| Formula | Space group | Case | Theory | Remark | Result | lab value |
|---|---|---|---|---|---|---|
| Fe4Ni | C2/m | - | PET-OMat-S (machine-learned potential) | - | lowest optical phonon at the zone centre (negative if imaginary) 81.66 cm⁻¹ | - |
| ordered ScGa0.5Al0.5O3 | R3 | - | SevenNet-0+D3(BJ) (machine-learned potential) | - | elastic constant C44 82.03 GPa; Poisson's ratio (Hill average) 0.307; longitudinal speed of sound in a polycrystal 8.070 km/s; transverse speed of sound in a polycrystal 4.257 km/s; elastic Debye temperature 650.8 K | - |
| ordered Cd0.5Zn0.5S0.5Se0.5 | P3m1 | under uniaxial strain of -2.4% in the [0001] direction, other dimensions fixed | WC | - | theoretical smallest direct gap 0.668 eV | Cd0.5Zn0.5S0.5Se0.5 (wurtzite, P63mc): band gap 2.43 eV (film, 300 K, optical transmission) |
| wurtzite MnN | - | - | CHGNet 0.3.0 (machine-learned potential) | - | volume 9.9 Å³ per atom | - |
| NaNbCl6 | - | sheet, -3% biaxial strain in its plane | PBEsol | - | electron affinity 5.27 eV | - |
| NaHgH3 | Pm-3m | - | PBEsol | - | density of states within about 0.2 eV of the Fermi level 0.114 states/eV per atom | - |
| ordered Hf0.75Ti0.25O2 | P-4m2 | at the lattice parameters of Hf3ZrO8 | PBEsol | without LO-TO splitting | highest zone-center phonon 676 cm⁻¹ | - |
| ordered Ta0.5Nb0.5WSe4 | Pmm2 | +0.8% (010) biaxial strain | rev-vdW-DF2 | - | volume 21.6 Å³ per atom | - |
| ordered In0.4Al0.6P0.4As0.6 | R3m | - | MACE-MPA-0+D3(BJ) (machine-learned potential) | - | elastic constant C44 25.06 GPa; Poisson's ratio (Hill average) 0.328; Vickers hardness (empirical estimate) 4.539 GPa | - |
| GaB2N2P | Cm | - | rev-vdW-DF2 | - | shortest distance from Ga to its first shell of neighbours 1.839 Å; longest distance from Ga to its first shell of neighbours 1.844 Å | - |
| TiMoN2 | P-3m1 | at 5 GPa | PBEsol | - | change in volume -1.453 % | - |
| ordered AlP0.5As0.5 | R3m | - | r²SCAN+D3(BJ) | - | lowest optical phonon at the zone centre (negative if imaginary) 67.92 cm⁻¹ | - |
| ordered Ga0.75Al0.25N | P3m1 | +1% (0001) biaxial strain | PBE+D4 | - | theoretical band gap 2.27 eV | Ga0.75Al0.25N (alloy, P63mc): band gap 3.95 eV (film, 106 nm, 300 K, spectroscopic ellipsometry) |
| CsTiSSe | Pmm2 | - | PBE | - | magnetic moment 0.25 μB per atom | - |
| IrV2RuO6 | R3 | - | r2SCAN | - | density 7.905 g/cm³; mean distance to the nearest neighbour 1.977 Å; lattice constant a 5.043 Å; lattice constant c 14.05 Å; mean distance from the Ir site to its 6 nearest neighbours 2.061 Å | - |
| ordered Si0.5Ge0.5 | P3m1 | - | r2SCAN | - | theoretical band gap 0.62 eV | Si0.5Ge0.5 (alloy, amorphous): optical gap 1.45 eV (film, hydrogenated a-Si,Ge:H, about 50 at.% Ge, glow discharge, Tauc plot) |
| Mo2Co | Fm-3m | under 10 GPa pressure | MACE-MPA-0 (machine-learned potential) | - | volume 14.8 Å³ per atom | - |
| ordered Pt5Ga0.5Al0.5P | Pmmm | uniaxial [100] strain of +3% | PBEsol | - | lattice constant a 4.014 Å; lattice constant b 6.792 Å; lattice constant c 7.664 Å; density 16.76 g/cm³; mean distance to the nearest neighbour 2.512 Å; shortest distance from P to its first shell of neighbours 2.387 Å | - |
| Ge7C3 | Imm2 | - | PBEsol | - | density 5.711 g/cm³; mean distance to the nearest neighbour 2.006 Å; lattice constant a 3.515 Å; lattice constant b 17.87 Å; lattice constant c 5.041 Å; mean distance from the C site to its 4 nearest neighbours 2.037 Å | - |
| SiSn | R-3m | - | GFN1-xTB (tight binding) | - | lowest optical phonon at the zone centre (negative if imaginary) 35.94 cm⁻¹ | - |
| LiBiHfSnO6 | F-43m | under 9 GPa pressure | PBEsol | - | volume 12.5 Å³ per atom | - |
| CrTeO6 | Pmn21 | - | LAK | - | density of states within about 0.4 eV of the Fermi level 0.399 states/eV per atom | - |
| PdNi6 | Immm | - | PET-OMat-S (machine-learned potential) | - | shear modulus (Hill average) 81.80 GPa; Young's modulus (Hill average) 215.3 GPa; Poisson's ratio (Hill average) 0.316; longitudinal speed of sound in a polycrystal 5.665 km/s; transverse speed of sound in a polycrystal 2.939 km/s; elastic Debye temperature 434.1 K | - |
| RuIrNiAl3 | P4mm | - | MACE-MPA-0 (machine-learned potential) | - | shear modulus (Hill average) 107.8 GPa; Young's modulus (Hill average) 273.6 GPa; elastic constant C11 330.3 GPa; elastic constant C12 137.2 GPa; elastic constant C13 127.4 GPa; elastic constant C33 334.2 GPa | - |